DFT results

PBE gives a neutral Te-on-Sb antisite in Li3SbTe4 (space group P-43m) (32-atom cell, from the pure elements) a formation energy of 1.12 eV. PBE0 gives orthorhombic Zn2SiO4 (0 1 0) (space group Pbam) (4.7 Å thick film) a calculated smallest direct gap of 4.071 eV. Experiment gives bulk Zn2SiO4 (willemite, R-3) a band gap of 5.4 eV. r2SCAN predicts that rhombohedral ordered ZnSe0.2Te0.8 (11-20) (space group R3m) (8.5 Å thick film) has an EA of 3.31 eV. PBE gives triclinic ordered Si0.5Ge0.5 (space group P1) a unit-cell parameter a of 3.973 Å, a cell length b of 6.526 Å and a c of 7.416 Å. PBEsol predicts that a neutral arsenic vacancy (V_{As}) in CuAu-ordered In0.5Al0.5As (supercell of 32 atoms) has an average nearest-neighbor outward relaxation at the defect site of -0.213 Å and a maximum change in position of a host atom of 0.562 Å. MACE-MPA-0 (machine-learned potential) predicts that chlorine incorporated on the carbon sublattice (Cl_{C}) (next to 3 Nb and 2 Ta) in hexagonal ordered Ta0.5Nb0.5C (space group P-6m2) (1/16 substitution) has a ΔE_sub of 1.79 eV. PBE gives cubic Au (1 1 1) (space group Im-3m) (8.4 Å thick film) a density of electronic states g(E) within roughly 0.2 eV on either side of the Fermi level of 0.330 states/eV per atom. PBE predicts that tetragonal ZrGeO4 (1 0 0) (space group I-4m2) (5.7 Å thick film) (remark: doubtful: it includes the strain energy of another functional's geometry) has an E_surf of 0.66 J m-2. optB88-vdW gives the (0001) surface of FeCo2 (space group P-3m1) (6.2 Å film) (remark: doubtful: it includes the strain energy of another functional's geometry) an E_surf of 2.33 J m-2. PBE0@PBE gives orthorhombic GeSe2 (0 1 0) (space group Fdd2) (15.5 Å thick film) an E_vac − E_VBM of 6.71 eV. LDA predicts that a (001) film of PdAu2 (about 12 Å thick, with Ag for the outermost Au) has a density of electronic states g(E) within roughly 0.2 eV on either side of the Fermi level of 0.407 states/eV per atom. SCAN predicts that calcite-type CoCO3 has a maximum atom-resolved spin moment of 2.708 μB. r2SCAN predicts that tetragonal ordered Hf0.5Zr0.25Ti0.25CuSi2 (space group I4mm) (remark: doubtful: it includes the strain energy of another functional's geometry) has an E_form of -0.46 eV per atom. PBE+D3(BJ) gives a nanosheet of monoclinic TaWSe4 (space group C2/m) (2L) an energy of cleavage of 0.62 J m-2. PBEsol predicts that Ta2NbC3 (space group P-6m2) has a density of electronic states g(E) within roughly 0.4 eV on either side of the Fermi level of 0.428 states/eV per atom. LDA predicts that selenium incorporated on the sulfur sublattice (Se_{S}) in galena (PbS) (space group Fm-3m) (1/16 substitution) has a calculated largest E_g near the Fermi energy of 0.349 eV and a calculated energy of the lowest unoccupied state relative to the highest occupied state of 0.349 eV. Experimentally, undoped PbS (Fm-3m) has a band gap of 0.41 eV (powder, diffuse reflectance). MACE-MPA-0+D3(BJ) (machine-learned potential) gives rhombohedral Pt3SeS5 (space group R3) (remark: doubtful: it relaxed to a cell whose proportions differ from the given one's by over 8%) a volume of 18.8 Å^3/atom. BLYP predicts that a neutral native silicon interstitial (Si_{i}) in rhombohedral ordered Sr0.75Ca0.25Si2 (space group R32) (relative to the pure elements, supercell of 24 atoms) (remark: doubtful: it includes the strain energy of another functional's geometry) has a formation energy of 2.98 eV. HSE06@PBE gives hexagonal ordered Ge0.75Si0.25 (10-10) (space group P6_3mc) (10.4 Å thick hydrogen-passivated film) an EA of 3.38 eV. PBE+SOC gives tetragonal ordered Sn0.5Si0.5 (1 0 0) (space group I-4m2) (16.1 Å thick film) (remark: doubtful: it includes the strain energy of another functional's geometry) an E_surf of 0.56 J m-2. revTPSS predicts that the (11-20) surface of MgScGaO4 (space group R3m) (6.6 Å film) has an EA of 2.43 eV. PBEsol gives Bi4SeS3I4 (space group Pm) (remark: doubtful: the cell and its end members may not have kept one structure) an E_mix (ref. BiSI and BiSeI, both Pnma) of 1.528 meV atom⁻¹. LDA gives a neutral carbon vacancy (V_{C}) in trigonal Ge7C (space group P3m1) (supercell of 32 atoms) a density of electronic states g(E) within roughly 0.4 eV on either side of the Fermi level of 0.195 states/eV per atom. PBE+D3 gives a nanosheet of rhombohedral ordered In0.5Ga0.5Se (space group R3m) (2L) (remark: doubtful) an EA of 4.68 eV.